{"formula": "InPS₄", "sg": "I-4", "case": "+3% uniaxial strain parallel to [001]", "experiment": "unstrained InPS4 (tetragonal, I-4): a = 5.6 Å, density = 3.16 g/cm³", "xc": "GGA-PBEsol", "lattice constant a [Å]": 5.564, "lattice constant c [Å]": 9.226, "density [g/cm³]": 3.187, "mean distance to the nearest neighbour [Å]": 2.129, "shortest distance from P to its first shell of neighbours [Å]": 2.057, "longest distance from P to its first shell of neighbours [Å]": 2.057}
{"formula": "Li3Fe3PdO8", "sg": "R-3m", "xc": "r²SCAN", "lattice constant a [Å]": 5.928, "lattice constant c [Å]": 14.49, "density [g/cm³]": 4.777, "mean distance to the nearest neighbour [Å]": 2.044, "shortest distance from Li to its first shell of neighbours [Å]": 2.151, "longest distance from Li to its first shell of neighbours [Å]": 2.153}
{"formula": "TmVB₂", "sg": "P6₃/mmc", "xc": "GGA-PBE", "lattice constant a [Å]": 3.503, "lattice constant c [Å]": 10.26}
{"formula": "TbNi₄Ga", "sg": "P6/mmm", "xc": "GGA-PBE", "lattice constant a [Å]": 8.595, "lattice constant c [Å]": 4.012}
{"formula": "ThFe₄Al₈", "sg": "I4/mmm", "case": "-0.75% uniaxial strain parallel to [110]", "xc": "GGA-PBEsol", "lattice constant a [Å]": 8.690, "lattice constant c [Å]": 4.992, "density [g/cm³]": 5.914, "mean distance to the nearest neighbour [Å]": 2.581, "shortest distance from Fe to its first shell of neighbours [Å]": 2.496, "longest distance from Fe to its first shell of neighbours [Å]": 2.648}
{"formula": "GeSi₅N₈", "sg": "I-4", "case": "biaxially strained by +1.6% in the (001) plane", "xc": "GGA-PBEsol", "lattice constant a [Å]": 6.604, "lattice constant c [Å]": 6.431, "density [g/cm³]": 3.849, "mean distance to the nearest neighbour [Å]": 1.759, "shortest distance from Si to its first shell of neighbours [Å]": 1.744, "longest distance from Si to its first shell of neighbours [Å]": 1.772}
{"formula": "TaMoCo6", "sg": "P4/mmm", "case": "at 2.5 GPa", "xc": "GGA-PBEsol", "lattice constant a [Å]": 5.038, "lattice constant c [Å]": 3.559, "density [g/cm³]": 11.59, "mean distance to the nearest neighbour [Å]": 2.489, "shortest distance from Mo to its first shell of neighbours [Å]": 2.492, "longest distance from Mo to its first shell of neighbours [Å]": 2.519}
{"formula": "TiVO4", "sg": "Cmmm", "case": "+0.75% biaxial strain in the (100) plane", "xc": "GGA-PBE", "lattice constant a [Å]": 6.500, "lattice constant b [Å]": 6.627, "lattice constant c [Å]": 2.928, "density [g/cm³]": 4.287, "mean distance to the nearest neighbour [Å]": 1.944, "shortest distance from O to its first shell of neighbours [Å]": 1.940}
{"formula": "TiPt2PdSi4", "sg": "Pm", "case": "-4.5% biaxial strain in the (001) plane", "xc": "r²SCAN", "lattice constant a [Å]": 5.304, "lattice constant b [Å]": 3.364, "lattice constant c [Å]": 6.513, "density [g/cm³]": 9.384, "mean distance to the nearest neighbour [Å]": 2.441, "shortest distance from Si to its first shell of neighbours [Å]": 2.410}
{"formula": "InGaAl₂O₆", "sg": "R3", "case": "+1.5% uniaxial strain parallel to [11-20]", "xc": "GGA-PBEsol", "lattice constant a [Å]": 5.021, "lattice constant c [Å]": 13.30, "density [g/cm³]": 5.683, "mean distance to the nearest neighbour [Å]": 1.913, "shortest distance from Al to its first shell of neighbours [Å]": 1.871, "longest distance from Al to its first shell of neighbours [Å]": 2.011}
{"formula": "Cd₂Zn₂S₃Se", "sg": "P3m1", "case": "+3.6% uniaxial strain parallel to [1-100]", "xc": "GGA-PBEsol", "lattice constant a [Å]": 4.069, "lattice constant c [Å]": 13.15, "density [g/cm³]": 4.794, "mean distance to the nearest neighbour [Å]": 2.409, "shortest distance from Zn to its first shell of neighbours [Å]": 2.319, "longest distance from Zn to its first shell of neighbours [Å]": 2.444}
{"formula": "In₅GaSe₆", "case": "two-dimensional structure", "xc": "r²SCAN", "lattice constant a [Å]": 3.986, "lattice constant b [Å]": 20.75, "mean distance to the nearest neighbour [Å]": 2.599, "height between the outermost atoms [Å]": 5.409}
{"formula": "Be₃ZnO₄", "sg": "I-42m", "xc": "GGA-PBEsol", "lattice constant a [Å]": 4.026, "lattice constant c [Å]": 7.854, "density [g/cm³]": 4.080, "mean distance to the nearest neighbour [Å]": 1.696, "shortest distance from O to its first shell of neighbours [Å]": 1.655, "longest distance from O to its first shell of neighbours [Å]": 1.685}
{"formula": "SnGe₃Se₈", "sg": "P-4", "xc": "GGA-PBEsol", "lattice constant a [Å]": 5.806, "lattice constant c [Å]": 9.876, "density [g/cm³]": 4.829, "mean distance to the nearest neighbour [Å]": 2.389}
{"formula": "thortveitite-type In2Ge2O7", "sg": "C2/m", "case": "at 2.5 GPa", "experiment": "In2Ge2O7 (C2/m): a = 6.647, b = 8.773, c = 4.918 Å (300 K, X-ray diffraction, on the paper's own axes)", "xc": "GGA-PBE", "lattice constant a [Å]": 6.731, "lattice constant b [Å]": 8.892, "lattice constant c [Å]": 4.979, "density [g/cm³]": 5.552, "mean distance to the nearest neighbour [Å]": 1.830, "shortest distance from In to its first shell of neighbours [Å]": 2.138}
{"formula": "SrBiFeMnO₆", "sg": "R3", "case": "-3% uniaxial strain parallel to [0001]", "xc": "GGA-PBE", "lattice constant a [Å]": 5.598, "lattice constant c [Å]": 13.11, "density [g/cm³]": 7.048, "mean distance to the nearest neighbour [Å]": 2.045, "shortest distance from Mn to its first shell of neighbours [Å]": 1.917, "longest distance from Mn to its first shell of neighbours [Å]": 1.960}